DFT results

Compound	Space group	Case	Theory	Remark	Result	experimental value
ZnLa4HgSe8	I-4	+2% biaxial strain in the (001) plane	DFT (PBE)	-	perpendicular strain ε⊥ along the (001) normal -1.966 %	-
SnO2	#152	-	DFT (PBE)	-	energy difference ΔE with respect to the P6222 phase -71.42 meV/atom	-
GaPtMn2	#47	+2% uniaxial strain along [010], other dimensions held	DFT (PBEsol)	-	average nearest-neighbour interatomic distance 2.623 angstrom; shortest bond length from Mn to its first coordination sphere 2.621 angstrom; maximum first-shell Mn–neighbour separation r_max 2.748 angstrom	-
ordered WSe1.5Te0.5	#156	+2% biaxial strain in the (0001) plane	rev-vdW-DF2	-	calculated min. direct gap 0.892 eV	-
h-BN	-	+2.25% shear strain between [11-20] and [1-100]	DFT (LDA)	-	electron band mass 0.51 m₀	-
Mn3CdTe4	#164	no spin	DFT (PBE)	-	calculated VBM–CBM gap 0.00 eV	-
Hf2SiN4	#227	-	DFT (PBEsol)	-	min. optical phonon freq. at Γ (imag. as negative) 26.56 1/cm	-
Al6P4SbAs	Cm	-	MACE-MPA-0+D3(BJ) (machine-learned potential)	-	ΔEf -0.46 eV per atom	-
HfZnO3	#161	-1% biaxial strain in the (11-20) plane	DFT (PBE)	-	volume 11.7 A^3/atom	-
WN	P63/mmc	-	PET-OMat-S (machine-learned potential)	-	C44 158.2 GPa; ν (Hill average) 0.348; vL (polycrystal) 5.888 km s⁻¹; transverse wave speed cT in a polycrystalline solid 2.841 km s⁻¹; elastic-constant Debye temperature TD 437.4 K	-
SnSi3O8	C2	-	r²SCAN+rVV10	doubtful: it includes the strain energy of another functional's geometry	ΔEf -2.66 eV per atom	-
kalsilite (AlKSiO4)	#173	-1% biaxial strain in the (0001) plane	PET-OMat-S (machine-learned potential)	-	E_strain 1.140 meV/atom; average of the two in-plane principal stresses (tension taken as positive) -1.242 GPa	-
Nd2NiO4	I4/mmm	at 6 GPa	DFT (PBE)	not the ground state	volume 12.3 A^3/atom	Nd2NiO4 (I4/mmm) at ambient pressure: volume = 12.96 Å³/atom (diffraction)
HfZrN2	R-3m	-	DFT (PBE)	-	DOS near EF (about ±0.4 eV) 0.305 states/eV per atom	-
ZnSiN2	#156	-	vdW-DF-cx	-	C13 85.16 GPa; C33 395.6 GPa; C44 79.27 GPa; ν (Hill average) 0.266; vL (polycrystal) 8.040 km s⁻¹; transverse wave speed cT in a polycrystalline solid 4.538 km s⁻¹	-
AlGaIn4N6	#156	+2% uniaxial strain along [11-20], other dimensions held	GFN1-xTB (tight binding)	-	E_strain 2.428 meV/atom; uniaxial normal stress (compression negative) 2.435 GPa	-